{"formula": "FeHf₂Si", "sg": "Amm2", "xc": "HSE06", "remark": "doubtful: the cells may be in different spin or electronic states, so their differences needn't come from the stated change", "ΔE relative to Cmcm [meV/atom]": 204.6}
{"formula": "beta-SSn", "case": "+0.8% uniaxial strain along [010]", "xc": "TASK", "calculated Eg^dir [eV]": 1.624, "experiment": "unstrained SSn (orthorhombic, Pnma): smallest direct gap 1.3 eV (bulk)"}
{"formula": "Ni₂Se", "sg": "Cmcm", "case": "+2% uniaxial strain along [001], other dimensions held", "xc": "r²SCAN", "calculated bandgap [eV]": 0.00}
{"formula": "La12CoAuIn4", "sg": "P-62m", "xc": "PET-OMat-S (machine-learned potential)", "mean atomic volume [Å³/atom]": 31.9}
{"formula": "C₂H₂N₆O₄", "sg": "P2₁/c", "case": "at 3 GPa", "xc": "r2SCAN+D4", "mean atomic volume [Å³/atom]": 9.6, "experiment": "C2H2N6O4 (P21/c) at ambient pressure: volume 11.47 Å³/atom (293 K, diffraction)"}
{"formula": "S₂W", "case": "two-dimensional crystal, +0.5% biaxial strain in its plane", "xc": "Stillinger-Weber (force field)", "strain energy [meV/atom]": 0.680, "average in-plane stress σ2D (+ tensile, − compressive) [N/m]": 0.763}
{"formula": "Ag₃Al", "sg": "Pm-3m", "xc": "TM", "mean atomic volume [Å³/atom]": 16.3}
{"formula": "C4H3Cl2NS", "sg": "P21/c", "case": "at 6 GPa", "xc": "LDA", "electron effective mass [mₑ]": 1.11}
{"formula": "ordered In₀.₇₅Ga₀.₂₅Te₀.₂₅Se₀.₅S₀.₂₅", "sg": "P2/m", "xc": "HSE06+D3", "calculated Eg^dir [eV]": 1.190}
{"formula": "Au₄Ge", "sg": "I4/m", "xc": "PET-OMAD-S (machine-learned potential)", "elastic modulus C44 [GPa]": 18.77, "Poisson's ratio νH in the Hill approximation": 0.453, "vL (polycrystal) [km s⁻¹]": 3.028, "vt (polycrystal) [km s⁻¹]": 0.891, "Debye temperature derived from elastic moduli [K]": 117.3}
{"formula": "Mo₂NbSi₂V₃", "sg": "Pmm2", "xc": "HSE06", "mean atomic volume [Å³/atom]": 13.9}
{"formula": "GaIrLiNi", "sg": "F-43m", "xc": "PBEsol", "lowest optical-branch frequency at the BZ center (negative for an imaginary mode) [cm^-1]": 176.2}
{"formula": "CaCo₄Mg", "sg": "F-43m", "xc": "N12", "calculated bandgap [eV]": 0.00}
{"formula": "Nb4Se3S5", "sg": "P3m1", "xc": "r2SCAN+D3(BJ)", "calculated density [g/cm3]": 5.235, "mean nearest-neighbor separation [Å]": 2.502, "a-axis length [Å]": 6.827, "unit-cell parameter c [Å]": 6.041}
{"formula": "Ir3PtAl4", "sg": "P2/m", "xc": "r²SCAN", "calculated density [g/cm3]": 13.05, "mean nearest-neighbor separation [Å]": 2.579, "a-axis length [Å]": 4.308, "unit-cell parameter b [Å]": 2.926, "unit-cell parameter c [Å]": 9.045, "angle between the a and c axes of the conventional cell [deg]": 100.9}
{"formula": "CaFe₄LaSi₄", "sg": "P4/mmm", "case": "on the lattice of CaLaFe4Ge4", "xc": "r²SCAN", "mean nearest-neighbor separation [Å]": 2.467, "average of the 4 shortest interatomic distances from the Si site [Å]": 2.253}